Calculated properties

crystal  symmetry  system  functional  remark  result  experiment
Zn₄GeSi₃N₈  No. 81  -  vdW-DF-C09  doubtful: it includes the strain energy of another functional's geometry  formation energy -0.95 eV/atom  -
Nb2AsP  Cm  -0.8% uniaxial strain along [100]  PBE  -  longest distance from Nb to its first shell of neighbours 2.644 Å; mean transverse strain 0.212 %  -
Al₄TeSeS₂  No. 156  -  GW (G0W0@PBE)  -  computed smallest direct gap 2.133 eV  -
spinel zinc indate  -  -  PBE  -  computed smallest direct gap 1.171 eV  -
M'-type yttrium tantalate  -  -  PBE0  -  computed band gap 6.41 eV  optical gap = 5.1 eV (at an unstated temperature, from absorption and luminescence, on a powder)
lead zirconium niobium oxide (Pb₃ZrNb₂O₉)  No. 99  -0.8% uniaxial deformation along [001]  r2SCAN  -  volume 13.8 Å³/atom  -
InGa3O6  Cm  -1.6% biaxial strain in the (100) plane  CHGNet 0.3.0 (machine-learned potential)  -  volume 12.0 Å³/atom  -
orthorhombic SZO  No. 62  under uniaxial strain of +1.5% in the [010] direction, other dimensions fixed  HSEsol  -  computed smallest direct gap 5.293 eV  -
Cd₂SSe  No. 115  -  vdW-DF2  -  lowest optical phonon at the zone centre (negative if imaginary) 39.62 cm⁻¹  -
Sr2RuSnO6  C2/m  +1.5% shear strain between [010] and [001]  LDA  -  density of states within about 0.2 eV of the Fermi level 0.486 states/eV per atom; spin polarisation near the Fermi level -95.21 %; largest spin moment on one atom 1.307 μB  -
Na2HgO2  I4/mmm  +1.6% biaxial strain in the (001) plane  LDA  -  volume 14.5 Å³/atom  unstrained Na2HgO2 (I4/mmm): volume = 15.49 Å³/atom (diffraction)
CeSnO4  C2/c  -  SevenNet-0 (machine-learned potential)  -  formation energy -2.52 eV/atom  -
ScPO4  I-4  +0.8% biaxial strain in the (001) plane  PBE  -  lowest optical phonon at the zone centre (negative if imaginary) 29.81 cm⁻¹  -
intermetallic Co₃Pt₃PdZn  No. 99  -  MACE-MPA-0 (machine-learned potential)  -  elastic constant C44 114.2 GPa  -
tantalum molybdenum nitride (TaMo₂N₃)  No. 164  biaxial ε∥ = +1.5%, (101̄0) plane  PBEsol  -  lattice constant c 17.35 Å; density 11.21 g/cm³; mean distance to the nearest neighbour 2.184 Å; shortest distance from Ta to its first shell of neighbours 2.204 Å; longest distance from Ta to its first shell of neighbours 2.215 Å; strain normal to the (10-10) plane -1.153 %  -
Ni₂FeTeO₆  No. 146  -  PBE  doubtful  density of states within about 0.2 eV of the Fermi level 0.103 states/eV per atom; spin polarisation near the Fermi level -67.89 %  -
cadmium sulphide  No. 186  +3.6% shear deformation between [112̄0] and [11̄00]  PBE  -  computed band gap 0.99 eV  unstrained CdS (sphalerite, F-43m): band gap = 2.42 eV (298 K)
intermetallic BaSrHgBi₂  No. 156  -  PBEsol  doubtful  density of states within about 0.2 eV of the Fermi level 0.170 states/eV per atom  -
GeNiSi  No. 216  -  RPBE  -  computed band gap 0.00 eV  -
barium lead tin oxide (BaPbSn₂O₆)  No. 107  -  PBEsol  -  computed band gap 0.95 eV  -
tungsten molybdenum nitride (WMoN₂)  No. 164  +1.5% uniaxial deformation along [0001]  r2SCAN  -  density of states within about 0.2 eV of the Fermi level 0.446 states/eV per atom; mean Fermi velocity 7.399 10⁵ m/s  -
rhombohedral LN  No. 161  biaxial ε∥ = +0.75%, (0001) plane  PBE  -  computed smallest direct gap 3.561 eV  unstrained LiNbO3 (R3c): smallest direct gap = 3.9 eV (single crystal, 298 K, direct transition)
indium aluminum nitride (InAl₇N₈)  No. 156  -  PBEsol  -  electron effective mass 0.47 m_e  -
Zn3Pb2SiCl18  -  sheet  HSE06@PBE  -  ionization potential 8.75 eV  -